Calculated properties

Calculations on TaMoS2Se2 (P3m1) (at 6 GPa) with PBE+D3(BJ) yield a calculated band gap of 0.00 eV. Experimentally, CdSe (F-43m) has a band gap of 1.7 eV (sphalerite, 300 K, direct). With DFT (PBE), we obtain for zinc-blende cadmium selenide a calculated band gap of 0.60 eV. With HSE06@PBE, we obtain for a nanosheet of SnSe2 (tin diselenide) a calculated band gap of 1.41 eV. With DFT-LDA, we obtain for MoSeTe (R3m) a calculated band gap of 0.54 eV. Calculations on phenacite-type germanium nitride with HSE06@PBE yield a calculated band gap of 3.28 eV. With DFT (PBEsol), we obtain for Mn2FeCo (Immm) ((001)-plane biaxial strain: +2.4%, cell clamped out of plane) a calculated band gap of 0.00 eV. Experimentally, unstrained ThRu2 (Fd-3m) has a band gap of 0 eV (a metal, no gap). Calculations on ThRu2 (Fd-3m) ((001)-plane biaxial strain: +2%, cell clamped out of plane) with WC yield a calculated band gap of 0.00 eV. Calculations on VZr (Pm-3m) (+2.4% uniaxial deformation along [001], cell otherwise fixed) with DFT (PBE) yield a calculated band gap of 0.00 eV. Calculations on ordered Al0.75Ga0.25Sb (P-43m) (at 1.5 GPa) with B3LYP yield a calculated band gap of 1.59 eV. In experiments on GaN (P63mc), the band gap is 3.44 eV (wurtzite, 300 K). With HSE06 hybrid DFT, we obtain for wurtzite GaN (P63mc) a calculated band gap of 2.98 eV. With DFT (PBEsol), we obtain for ilmenite-type zinc metasilicate a calculated band gap of 3.90 eV. Calculations on AlBN2 (Pmm2) (at 6 GPa) with GW (G0W0@PBEsol) yield a calculated band gap of 3.85 eV. When unstrained SrTiO3 (Pm-3m) is measured, the band gap is 3.2 eV (298 K). Calculations on cubic strontium titanate (Pm-3m) (uniaxial [110] strain of -1%) with PW91 yield a calculated band gap of 1.75 eV. With DFT (PBEsol), we obtain for ordered Hf0.5Ti0.5N (P4/mmm) (under biaxial strain of +2% in the (001) plane) a calculated band gap of 0.00 eV. With GW (G0W0@PBE), we obtain for YGaP2 (P3m1) a calculated band gap of 1.28 eV. Calculations on Ge3S2Se (P-3m1) with LAK (remark: doubtful: the gap is so narrow that the bands may be crossed or inverted) yield a calculated band gap of 0.11 eV. With DFT (PBEsol), we obtain for In2AlP3 (P3m1) (with the lattice vectors of In2AlAs3) a calculated band gap of 0.56 eV. With GW (G0W0@LDA), we obtain for SnBrI (P3m1) (with the lattice vectors of PbBrI) a calculated band gap of 2.82 eV. Calculations on FeRhNiAl (Pmmm) (on the lattice of FeRhPtAl) with DFT (PBEsol) yield a calculated band gap of 0.00 eV. Calculations on InAl3P2As2 (Pmm2) (uniaxial [100] strain of -0.8%) with HSE06@PBE yield a calculated band gap of 1.72 eV. With HSE06@PBE, we obtain for GaAlB2N4 (Cm) a calculated band gap of 5.41 eV. Calculations on BaSrHf2O6 (P4/mmm) with HSE06@PBE yield a calculated band gap of 5.45 eV. Experimentally, unstrained GeO2 (rutile, P42/mnm) has a band gap of 4.68 eV (10 K, optical absorption). Calculations on rutile GeO2 (P42/mnm) (+0.8% uniaxial strain along [100]) with DFT (PBE) yield a calculated band gap of 1.23 eV. Experiment gives Si0.5Ge0.5 (alloy, amorphous) an optical gap of 1.43 eV (film, hydrogenated a-Si,Ge:H, about 50 at.% Ge, magnetron sputtered, Tauc plot). Calculations on SiGe (P-3m1) (+3% biaxial strain in the (0001) plane) with GFN1-xTB (tight binding) (remark: doubtful: so small a gap may close between the k-points) yield a calculated band gap of 0.08 eV.